WHfC2 (P-6m2)
functional: WC
calculated bandgap energy: 0.00 eV

cubic ZnS, +0.8% isotropic strain within the (001) plane
functional: GW (G₀W₀@PBE)
calculated bandgap energy: 3.31 eV
experiment: unstrained ZnS (cubic, F-43m): band gap = 3.68 eV (298 K)

Sc2CuAu (P4/mmm)
functional: LDA+SOC
calculated bandgap energy: 0.00 eV

NaNCO (R3m), P = 2 GPa
functional: HSE06@PBE
calculated bandgap energy: 6.03 eV

Ni2Ga3 (P-3m1), -1% biaxial strain in the (0001) plane
functional: PBEsol
calculated bandgap energy: 0.00 eV

alpha-quartz SiO2 (P3121), +2% biaxial strain in the (0001) plane, other dimensions held
functional: LDA
calculated bandgap energy: 5.59 eV
experiment: unstrained SiO2 (quartz, P3121): band gap = 9.0 eV (approximate)

VCr (Pm-3m)
functional: AM05
calculated bandgap energy: 0.00 eV

Sn3GeO8 (Immm)
functional: PBEsol+D3(BJ)
calculated bandgap energy: 0.44 eV

L11 NiCu
functional: PBEsol
calculated bandgap energy: 0.00 eV

MAX-phase Zr2InN
functional: TPSS
calculated bandgap energy: 0.00 eV

Cs2AgInCl6 double perovskite (Fm-3m), on the lattice of Cs2AgBiCl6
functional: HSE06@PBE
calculated bandgap energy: 2.40 eV

rock-salt CaS (Fm-3m), +2.4% biaxial strain in the (001) plane
functional: HSE06@PBE
calculated bandgap energy: 3.58 eV
experiment: unstrained CaS (Fm-3m): band gap = 4.4 eV (indirect)

rock-salt KBr (Fm-3m), at 3 GPa
functional: GW (G₀W₀@LDA)
calculated bandgap energy: 7.33 eV
experiment: KBr (Fm-3m) at ambient pressure: band gap = 7.6 eV

NaCl
functional: HSE06
calculated bandgap energy: 6.57 eV
experiment: band gap = 8.75 eV (rock salt, mostly low-temperature values)

zinc-blende GaAs (F-43m), at 1.5 GPa
functional: GW (G₀W₀@PBE)
calculated bandgap energy: 1.17 eV
experiment: GaAs (F-43m) at ambient pressure: band gap = 1.42 eV (300 K)

zinc-blende BN
functional: PBE+D3
calculated bandgap energy: 4.46 eV
experiment: band gap = 6.3 eV (zincblende, single crystal, indirect, band edge emission)

HfSiC2 (R3m), in the unit cell of TiSiC2
functional: GLLB-SC
calculated bandgap energy: 2.35 eV

PdZnF6 (R-3)
functional: HSE06@PBE
calculated bandgap energy: 3.81 eV

niningerite (MgS)
functional: GW (G₀W₀@PBE)
calculated bandgap energy: 4.24 eV

3C-SiC (F-43m), +4.5% biaxial strain in the (110) plane
functional: GLLB-SC
calculated bandgap energy: 2.07 eV
experiment: unstrained SiC (3C, F-43m): band gap = 2.36 eV (approximate)

PdRh (P4/mmm)
functional: LDA
calculated bandgap energy: 0.00 eV

AlInP2 (P-4m2)
functional: PBEsol
calculated bandgap energy: 1.49 eV
experiment: Al0.5In0.5P (alloy, F-43m): smallest direct gap = 2.69 eV (film, 5 K)

zinc-blende CdSe, under biaxial strain of +2.4% in the (001) plane, other dimensions fixed
functional: HSE06@PBE
calculated bandgap energy: 1.21 eV
experiment: unstrained CdSe (zincblende, F-43m): band gap = 1.7 eV (300 K)

RbYS2 (R-3m)
functional: PBEsol
calculated bandgap energy: 2.15 eV
experiment: RbYS2 (R-3m): optical gap = 4.04 eV (at room temperature, from photoluminescence excitation spectra, on an Eu-doped single crystal)

TaNb2 (I4/mmm), in the unit cell of TaMo2
functional: r2SCAN
calculated bandgap energy: 0.00 eV

rock-salt LiCl (Fm-3m), at 2.5 GPa
functional: r²SCAN+D3(BJ)
calculated bandgap energy: 7.63 eV
experiment: LiCl (rock salt, Fm-3m) at ambient pressure: band gap = 9.4 eV (mostly low-temperature values)

Rb3AgCl4 (Pm-3m)
functional: PBEsol
calculated bandgap energy: 1.81 eV

HfTiO4 (I41/amd), on the lattice of HfSiO4
functional: HSE06
calculated bandgap energy: 5.77 eV
experiment: HfTiO4 (orthorhombic, Pbcn): optical gap = 3.42 eV (nanostructure, nanocrystalline sputtered film, allowed indirect transition, optical transmission)

ScAl2N3 (P3m1)
functional: PBE0
calculated bandgap energy: 4.91 eV

YScAlN3 (P3m1)
functional: PBE
calculated bandgap energy: 0.33 eV

antiperovskite Sc3AlC
functional: MS2
calculated bandgap energy: 0.00 eV

rutile MgF2 (P4_2/mnm), P = 6 GPa
functional: PBE
calculated bandgap energy: 7.22 eV
experiment: MgF2 (P42/mnm) at ambient pressure: band gap = 12.4 eV (reflectance)